1. YCu₂ (Imma): BLYP bulk modulus 74 GPa
2. YbPO₄ (I4₁/amd): DFT-HSE06 volume 11.7 Å³/atom; vs observed: volume = 11.52 Å³/atom (diffraction)
3. rock-salt EuTe: AM05 TO phonon at Γ 120 cm⁻¹; vs observed: zone-centre TO phonon = 111.7 cm⁻¹ (2 K, IR measurements)
4. Rb (Im-3m): DFT (LDA) volume 77.7 Å³/atom; vs observed: volume = 87.10 Å³/atom (5 K, diffraction)
5. monoclinic GeP (C2/m): DFT-r2SCAN lattice constant a 16.246 Å, lattice constant c 9.582 Å, cell angle β 106.30 degrees; vs observed: a = 15.195, b = 3.634, c = 9.194 Å (single crystal, single-crystal X-ray diffraction, on the paper's own axes)
6. rock-salt EuS (Fm-3m): DFT-r2SCAN bulk modulus 55 GPa; vs observed: bulk modulus = 60 GPa
7. zinc-blende MgS: rev-vdW-DF2 lattice constant a 5.674 Å; vs observed: a = 5.62 Å (zincblende)
8. LiSrAl₃N₄ (P-1), at the r²SCAN equilibrium geometry: HSE06 with spin-orbit coupling calculated band gap 4.10 eV; vs observed: optical gap = 4.7 eV
9. EuPd₂Si₂ (I4/mmm): r2SCANh (remark: the same as without the splitting, since it is a metal in r²SCANh) highest phonon at Γ with LO-TO splitting 360 cm⁻¹
10. BeAl₆O₁₀ (P2₁/c): vdW-DF3-opt2 volume 8.8 Å³/atom
11. zircon-type LuPO₄: BLYP, Reuss's bound, as under hydrostatic pressure bulk modulus 128 GPa; vs observed: bulk modulus = 184 GPa (powder, high-pressure X-ray diffraction)
12. Be₂SiO₄ (R-3): vdW-DF2 volume 9.2 Å³/atom; vs observed: volume = 8.82 Å³/atom (diffraction)
13. rock-salt CaO: optB88-vdW (remark: without LO-TO splitting) highest zone-center phonon frequency 279 cm-1; vs observed: highest zone-centre phonon = 311 cm⁻¹
14. RbSc(SeO₃)₂ (P6₃mc): DFT-HSE06 calculated least direct gap 6.03 eV; vs observed: optical gap = 4.9 eV (298 K, UV-vis diffuse reflectance)
15. marcasite-type OsSb₂: HSE06+D3 formation energy -0.22 eV/atom; vs observed: formation enthalpy = -22.2 kJ/mol (powder, high-temperature direct synthesis calorimetry)
16. Gd(NO₃)(OH)₂ (P2₁): vdW-DF3-opt2 volume 9.9 Å³/atom; vs observed: volume = 10.11 Å³/atom (296 K, diffraction)
17. rock-salt NbC (Fm-3m): OFR2 elastic constant C33 677 GPa, elastic constant C44 174 GPa, elastic constant C66 174 GPa; vs observed: C44 = 150 GPa (rock salt, single crystal)
18. zinc-blende InSb (F-43m): PBE0 bulk modulus 45 GPa; vs observed: bulk modulus = 46.9 GPa (298 K, from single-crystal elastic constants)
19. α-AlH₃: r2SCAN+rVV10 cohesive energy 2.77 eV per atom; vs observed: cohesive energy = 2.67 eV per atom
20. Cs₃Bi₂Br₉ perovskite, geometry optimized at the r²SCAN+rVV10 level: DFT-HSE06 calculated band gap 3.14 eV; vs observed: optical gap = 2.58 eV (layered vacancy-ordered triple perovskite, powder, 300 K, diffuse reflectance)
21. cubic perovskite BaZrO₃: r2SCAN0 (remark: the highest polar mode's) TO phonon at Γ 511 cm⁻¹
22. α-Na₂B₄O₇: r2SCAN+D4 volume 11.1 Å³/atom; vs observed: volume = 11.34 Å³/atom (298 K, diffraction)
23. sillenite Bi₁₂TiO₂₀: r2SCAN+D3 bulk modulus 66 GPa
24. rutile MnF₂ (P4₂/mnm): BEEF-vdW lattice constant a 4.990 Å, lattice constant c 3.355 Å; vs observed: a = 4.873, c = 3.31 Å (tetragonal, distorted rutile)